crystal  symmetry  case  functional  remark  result
Ag15GaAl16Se24S8  P1, triclinic  treated as non-magnetic  r²SCANh  -  density 4.66 g/cm³
Ra5N3  C2/m, monoclinic  -  r²SCAN+rVV10  -  magnetic moment 0.00 Bohr magnetons per atom
CaGeSCl  P-3m1  -  the study of doping limits (r²SCAN+rVV10, against HSE06's band edges)  -  p-type Fermi-level pinning energy above the valence-band maximum -0.34 eV; n-type doping limit (E_CBM − EF) -0.91 eV
Y4CoIr3Al4  Pm, monoclinic  (11-2)-oriented surface  r2SCAN meta-GGA  -  γ_surf 1.49 J m-2
Cu18In9Ga8CmO36  P-3m1, trigonal  -  r2SCAN meta-GGA  -  V/N 12.6 A^3/atom
KMg4P3  Cmcm, orthorhombic  -  r2SCAN meta-GGA  -  rigidity modulus 34 GPa; elastic modulus (E) 83 GPa
Bi8Al2CrSi9O36  Pm, monoclinic  (010)-oriented surface, slab: large  the study of adsorption in HSE06+D4 (starting from r²SCAN's structures)  on one of two sides that nearly tie  adsorption energy E_ads of OH calculated using HSE06 with the D4 dispersion correction 2.54 eV
ThGeO  I4_1/amd, tetragonal  -  r2SCAN meta-GGA  -  rigidity modulus 60 GPa; elastic modulus (E) 157 GPa
ZrPt8Be4  I4/mmm, tetragonal  -  r2SCAN meta-GGA  -  theoretical band gap 0.00 eV
Pb4Ru4O13  F-43m  (110) surface  r²SCAN+rVV10  -  γ_surf 1.24 J m-2
Al4Ge3O12  P2_12_12, orthorhombic  -  r²SCANh  -  formation energy from the elements -2.59 eV atom⁻¹
Ti6V4Fe3Ir3Bi2  I-4m2, tetragonal  (001)-oriented surface  r2SCAN meta-GGA  on (001), next to V  energy barrier for dissociating gaseous H2 on the surface (r²SCAN) 0.97 eV; H2 dissociation barrier relative to the adsorbed molecule at the r2SCAN level 1.21 eV; ETS(H2 dissociation, r²SCAN) 0.97 eV
NiGe  P213  -  r2SCAN meta-GGA  -  rigidity modulus 39 GPa; elastic modulus (E) 109 GPa
Cs3K(TeO3)2  P-3, trigonal  (01-11)-oriented surface, against: Si  band alignment (HSE06, as a correction to r²SCAN+rVV10)  about 0.6 eV less on a face of like energy  CBO vs Si (HSE06, most stable facet) 4.19 eV
NaLi3Mo6Se8  P1, triclinic  -  r2SCAN meta-GGA  -  V/N 19.2 A^3/atom
AcNbO4  P2_1/c, monoclinic  (010)-oriented surface  r²SCAN+rVV10  -  γ_surf 0.74 J m-2
LiMg2Zn3Be3ScSe10  Pm, monoclinic  ion: Mn2+  a hybrid's calculation of manganese's light (HSE06 ΔSCF on r²SCAN+U's structure, scaled to measurement)  -  Mn²⁺ emission energy 1.76 eV
LiAlSi2N4  Pmn2_1, orthorhombic  -  r2SCAN meta-GGA  -  formation energy from the elements -1.36 eV atom⁻¹
Ag16Cd8SnGe8S31  P1, triclinic  -  r²SCANh  -  magnetic moment 0.00 Bohr magnetons per atom
TiNi2Cd3  Fd-3m, cubic  elements: metals  r2SCAN meta-GGA  -  lowest energy change on exchanging the positions of two dissimilar atoms 1.68 eV
Ba2TiO4  P2_1/c, monoclinic  -  r2SCAN meta-GGA  -  magnetic moment 0.00 Bohr magnetons per atom
MgVOsIr  F-43m, cubic  compare: mixture  RPBE  -  V0 (RPBE) 14.46 A^3/atom; RPBE formation energy -0.265 eV atom⁻¹
KBa3Cu8S8  Pm, monoclinic  -  r2SCAN meta-GGA  -  formation energy from the elements -1.02 eV atom⁻¹
CsCa23Zr3TaO32  Fmm2  -  r²SCAN0  -  density 3.81 g/cm³; energy relative to the most stable decomposition products 57 meV/atom